Se$_3$W [Pm$\bar{3}$m] by DFT (PBEsol) -> elastic stiffness c44 15.27 GPa, Voigt-Reuss-Hill Poisson ratio ν$_{VRH}$ 0.333, polycrystalline longitudinal elastic wave velocity v$_l$ 4.600 km/s, speed of sound (shear waves, polycrystal) 2.301 km/s, elastic Debye temperature θ$_D$ 249.7 K
B$_2$GaN$_2$Sb [Cm] by PBE+D4 -> CBM effective mass 0.16 mₑ
wurtzite GeSi by PBE+SOC (remark: doubtful: it includes the strain energy of another functional's geometry) -> E − E(Cm) 28.07 meV atom⁻¹
GeSi$_3$ [Fmm2], uniaxial [001] strain of -1.5%, laterally clamped by mBJ -> calculated lowest direct bandgap 0.775 eV
MgO$_8$Ti$_4$ [R$\bar{3}$m], (0001) biaxial strain, ε = +1.6% by r2SCAN meta-GGA -> volume 11.5 Å3/atom
marcasite FeTe$_2$ [Pnnm], uniaxial strain ∥ [010]: -3% by DFT (PBE) (remark: doubtful: the gap is so narrow that the bands may be crossed or inverted) -> calculated lowest direct bandgap 0.648 eV
Fe$_2$N [P$\bar{3}$1m] by optB88-vdW -> magnetization M 0.89 Bohr magnetons per atom; vs lab value: Fe2N (ζ, Pbcn): saturation moment per atom 0.033 μB
beta-CSi, (001) biaxial strain, ε = +1.5% by DFT (PBEsol) -> calculated band gap E$_g$ 0.99 eV; vs lab value: unstrained CSi (3C, F-43m): band gap 2.36 eV (298 K)
AlGaSb$_2$ [P$\bar{4}$m2] by PBE+D3(BJ) -> formation enthalpy -0.09 eV atom⁻¹
InLuO$_8$Ta$_2$ [P2] by PET-OMat-S+D3(BJ) (machine-learned potential) -> volume 12.4 Å3/atom
B20 CoSi [P213] by WC -> lowest optical phonon frequency at Γ (imaginary shown as negative) 197.9 cm^-1
ScBi₂AlO₆ [R3], +1% biaxial strain in the (0001) plane by DFT (PBE) -> a-axis length 5.661 Å, c lattice constant 14.03 Å, density ρ 7.499 g/cm3, avg. NN distance r$_{NN}$ 2.040 Å, min. O–1NN distance 1.926 Å, longest O bond length in the first coordination shell 2.052 Å
OSn [Pmn2$_1$] by PET-OMat-S+D3(BJ) (machine-learned potential) -> volume 18.0 Å3/atom; vs lab value: OSn (P4/nmm): volume 17.46 Å³/atom (diffraction)
vacancy-ordered double perovskite Rb2TeBr6 [Fm-3m] by DFT (PBE) -> bulk modulus K 9 GPa; vs lab value: bulk modulus 15.25 GPa (powder, synchrotron X-ray diffraction to 6.8 GPa)
S$_6$Sn$_2$V [P$\bar{3}$m1], uniaxial strain ∥ [0001]: +3% by rev-vdW-DF2 -> mean transverse normal strain -0.247 %
Sb2SSeI2 [Pmn21] by SevenNet-0+D3(BJ) (machine-learned potential) -> volume 30.1 Å3/atom